First-principles data

With vdW-DF-C09, we obtain for 1T-niobium(IV) selenide a cell volume per atom of 21.5 Å^3/atom. Measurements on NbSe2 (P-6m2) find a volume of 21.56 Å³/atom (diffraction).

With WC, we obtain for YInAl2O6 in Cm, #8 a cell volume per atom of 11.3 Å^3/atom.

Calculations on Mo3S4Se2 in Cm with HSE06+D3 yield a cell volume per atom of 18.5 Å^3/atom.

Calculations on CaAgAs in P-6m2, #187 with GGA-PBEsol yield a cell volume per atom of 22.4 Å^3/atom. Experimentally, CaAgAs (P-62m) has a volume of 21.32 Å³/atom (diffraction).

With GGA-PBEsol, we obtain for YTiCu6 in Pmm2, #25 a cell volume per atom of 14.0 Å^3/atom.

With PET-MAD-S 1.6+D3(BJ) (machine-learned potential), we obtain for ordered In0.4Al0.6N in C2/m, #12 ((001) biaxial strain, ε = +2%) a cell volume per atom of 10.2 Å^3/atom.

Calculations on Si3GeC6 in Cm (+2.4% uniaxial strain along [100]) with GGA-PBEsol yield a cell volume per atom of 10.0 Å^3/atom.

Calculations on bcc SF6 in Im-3m (at 4 GPa) with LDA (remark: doubtful: the pseudopotential, basis or grid may have caused an error) yield a cell volume per atom of 11.0 Å^3/atom. Measurements on SF6 (C2/m) at ambient pressure find a volume of 12.64 Å³/atom (diffraction).